DFT results

crystal  space group  case  measured  theory  remark  result
TiMoAuAl  Pmmm, no. 47  -  -  PBEsol  -  resistivity at 300 K 26 μΩ cm
Ba2ZrPdO6  Fm-3m  -  -  HSE06  -  theoretical smallest direct gap 2.684 eV
Cu2HgGeS2Te2  Fmm2, no. 42  +1.6% equibiaxial strain in (010)  -  r2SCAN  without LO-TO splitting  highest zone-center phonon 299 cm-1
MgHgGe2As4  I-4  +2.4% uniaxial strain along [001]  -  r2SCAN  without LO-TO splitting  highest zone-center phonon 294 cm-1
MgTe  F-43m  -  MgTe (P63mc): formation enthalpy = -208 kJ/mol (powder, tabulated experimental enthalpy)  r2SCAN  -  formation energy -1.1 eV/atom
CsZnInBr4Cl2  C2, no. 5  -  -  LDA  doubtful: it includes the strain energy of another functional's geometry  energy of mixing from CsZnInCl6 and CsZnInBr6 in the P312 structure -0.716 meV/atom
Al3P2Sb  I-4m2  -1% uniaxial strain along [001]  -  SCAN0  -  theoretical band gap 2.5 eV
ZrV3  Fm-3m, no. 225  cell parameters taken from TiV3  -  OFR2  -  density of states within about 0.2 eV of the Fermi level 1.520 states/eV per atom; mean Fermi velocity 3.656 10⁵ m/s
LiTiRhPb  F-43m, no. 216  pressurized to 10 GPa  -  HSE06  -  theoretical band gap 1.7 eV
LiPd2Au9  P-3m1, no. 164  -  -  LDA  -  formation energy -0.2 eV/atom
InSbGeTe4  R3m, no. 160  -2% equibiaxial strain in (0001)  -  rVV10  -  energy relative to the unstrained cell 5.566 meV/atom; mean in-plane stress, positive in tension -1.431 GPa
monoclinic Ag2CO3  -  pressurized to 5 GPa  -  PBEsol  without LO-TO splitting  highest zone-center phonon 1524 cm-1